Simulation summary

HSEsol gives rock-salt PbSe (Fm-3m) (remark: of the electrons alone, at long wavelengths) a refraction index of 4.25 and a birefringence δ of 0.000. In experiments on it, the refractive index is 4.54 (NaCl-type, at 6000 nm).
SCAN predicts that Ba2CuTeO6 (C2/m) has a spin magnetic moment μ_S on the copper atom of 0.67 Bohr magnetons.
HSE06 gives Au (Fm-3m) a G_iso of 23.4 GPa, an orientation-averaged Young's modulus of 66.8 GPa, a Poisson coefficient ν in the isotropic approximation of 0.425, an elastic constant C11 of 165 GPa, an elastic constant C12 of 139 GPa and an elastic constant C13 of 139 GPa. In experiments on it, the shear modulus is 27 GPa (approximate value), the Young's modulus is 79 GPa, the Poisson's ratio is 0.42 (hard drawn), the C11 is 190 GPa and the C12 is 157 GPa (single crystal, 298 K, adiabatic).
optB88-vdW gives CeRu2Si2 (I4/mmm) an a-axis length of 4.211 angstrom and a c of 9.702 angstrom. In the lab, CeRu2Si2 (I4/mmm) shows a = 4.185, c = 9.794 Å (diffraction).
HSE06 predicts that TiS3 (P21/m) has a calculated minimum direct band gap of 1.05 eV. In experiments on TiS3 (P21/m), the band gap is 0.9 eV (77 K, photocurrent spectroscopy).
r2SCAN+D4 predicts that almandine garnet Fe3Al2Si3O12 has a volume per atom of 9.5 A^3/atom. Experimentally, it has a volume of 9.57 Å³/atom (293 K, diffraction).
DD-RSH-CAM with spin-orbit coupling predicts that InVO4 (Cmcm) (with r2SCAN cell and atomic positions) has a calculated E_g of 6.37 eV.
HSE06 gives MnPd (Pm-3m) (remark: in its own antiferromagnetic order) a magnetic moment per atom of 0.00 μB per atom.
r2SCANh gives NaBrO3 (P213) a static dielectric constant of 5.7. When it is measured, the static permittivity is 5.96 (NaClO3 structure, single crystal, 298 K).
r2SCANh predicts that SrGeO3 (Pm-3m) has a high-frequency dielectric constant of 3.99.
r2SCAN gives rock-salt EuS a formation energy of -2.46 eV per atom. In experiments on it, the formation enthalpy is -451.9 kJ/mol (cubic, 298 K).
PBEsol predicts that LiCu3TiS4 (P-43m) has an a-axis length of 5.419 angstrom. Experimentally, LiCu3TiS4 (P-43m) has a = 5.506 Å (single crystal, 293 K, single-crystal X-ray diffraction).